Simulation summary

Calculations on Cu2FeTi2 (I4/mmm) (element: H) with DFT-r2SCAN yield an average binding energy of inserted H of 0.19 eV. With G0W0 with the Bethe-Salpeter equation (from r2SCAN), we obtain for RbCl (Pm-3m) a calculated G0W0+BSE optical gap of 7.53 eV, a lowest zero-momentum exciton energy EX (G0W0/BSE) of 7.62 eV and a calculated exciton binding energy included in the optical gap of 0.79 eV. As measured, RbCl (Fm-3m) has a band gap of 8.3 eV. With DFT-r2SCAN, we obtain for CeGe3Ni (Cmmm) a largest atomic magnetic moment of 0.88 μ_B, a net magnetization of 0.00 T, an absolute spin polarisation at the Fermi level of 0.0 % and a magnetic energy difference ΔE = E_other − EFM (lowest-energy other order) of -6 meV per magnetic atom. With DFT-r2SCAN, we obtain for InSr2Tl (Fm-3m) (non-spin-polarized) a bulk modulus B of 30 GPa. Calculations on AgTaS3 (Cmcm) with r2SCANh yield a calculated bandgap of 0.45 eV. With DFT-PBE, we obtain for LiSm2IrO6 (P21/c) (remark: 4f moments left out) a largest atomic magnetic moment of 0.75 μ_B, a net magnetization of 0.00 T, an absolute spin polarisation at the Fermi level of 0.0 % and a magnetic energy difference ΔE = E_other − EFM (lowest-energy other order) of -2 meV per magnetic atom. Calculations on CsBa2Cl5 (I4/mcm) with DFT-PBE yield a magnetic moment of 0.00 μB per atom. With r2SCAN+rVV10, we obtain for NbNBr (Pmmn) a density of 5.36 g/cm^3, a ΔE vs. competing phases of 27 meV per atom, a cohesion energy of 5.52 eV per atom and a DOS at EF of 0.23 per eV per atom. With r2SCAN+rVV10, we obtain for Sr2CuTeO6 (I4/m) a largest atomic magnetic moment of 0.68 μ_B, a net magnetization of 0.00 T and a magnetic energy difference ΔE = E_other − EFM (lowest-energy other order) of -1 meV per magnetic atom. As measured, it has an ordered moment of 0.69 μB (tetragonal double perovskite, powder, for Cu, 1.5 K, neutron diffraction). Calculations on EuO7P2Rb (R3m) with DFT-r2SCAN (remark: the magnetic order is undecided) yield a largest atomic magnetic moment of 5.92 μ_B, a net magnetization of 0.37 T and a magnetic energy difference ΔE = E_other − EFM (lowest-energy other order) of 0.0 meV per magnetic atom. With HSEsol, we obtain for CaAl2Si2-type As2BaMg2 a magnetic moment of 0.00 μB per atom. Calculations on AgP2RhS6 (P-31c) (start: r²SCAN) with GW (G0W0@r2SCAN) yield a calculated bandgap of 1.66 eV.